Simulation summary

HSE06@PBE gives a two-dimensional structure of Hf$_{3}$S$_{5}$Te a calculated direct band gap of 2.356 eV.
PBE gives trigonal Ti$_{3}$CN$_{2}$ [#164] (biaxial ε$_{∥}$ = +1%, (0001) plane) a cell volume per atom of 10 Å^3/atom.
In the lab, MoTe2 (P21/m) shows a band gap of 0.01 eV (film, 1 layer, Arrhenius fit of resistance near charge neutrality). HSE06 predicts that monoclinic molybdenum(IV) telluride (MoTe$_{2}$) [#11] has a calculated band gap of 0.0 eV.
PBE predicts that orthorhombic MgFeCr$_{4}$O$_{8}$ [#44] (remark: doubtful) has a DOS near E$_{F}$ (about ±0.4 eV) of 0.212 states/eV per atom and a spin polarisation in the vicinity of the Fermi level of -99.18 %.
Experimentally, NiTe2 (P-3m1) has a formation enthalpy of -21 kcal/mol (298 K). PBE+D3(BJ) gives cubic nickel ditelluride (NiTe$_{2}$) [#205] a formation enthalpy of -0.2 eV per atom.
PBE gives orthorhombic aluminum(III) oxide (Al$_{2}$O$_{3}$) [#58] (at p = 4 GPa) a distance from oxygen to the furthest atom in its first coordination sphere of 1.813 Å and a relative volume change of -10.11 %.
PET-OMat-S (machine-learned potential) predicts that K2NiF4-type Sr$_{2}$VO$_{4}$ (biaxial ε$_{∥}$ = -0.75%, (110) plane) has a strain energy of 1.247 meV/atom and a ⟨σ$_{∥}$⟩ (tension positive) of -1.926 GPa.
MACE-MPA-0 (machine-learned potential) gives Ce2RuAlO6 [I4/m] a cell volume per atom of 12 Å^3/atom.
PBEsol gives orthorhombic Cu$_{6}$AlSn [#25] a unit-cell parameter a of 4.239 Å, a lattice constant b of 5.317 Å, a c lattice constant of 4.589 Å, a density of 8.461 g/cm³, a ⟨d$_{NN}$⟩ of 2.559 Å and a shortest Sn–X distance (X in the first shell) of 2.659 Å.
PBE gives monoclinic NbTi$_{3}$O$_{8}$ [#12] (-1.2% [100] uniaxial strain) a distance from niobium to the furthest atom in its first coordination sphere of 2.019 Å and an average transverse strain of 0.435 %.
SCAN predicts that monoclinic HfPtS$_{4}$ [#10] has a harmonic mean of the directional hole effective masses of 0.557 m_e.
GFN1-xTB (tight binding) predicts that orthorhombic ordered Si$_{0.5}$Ge$_{0.5}$ [#44] has a compression modulus of 76 GPa.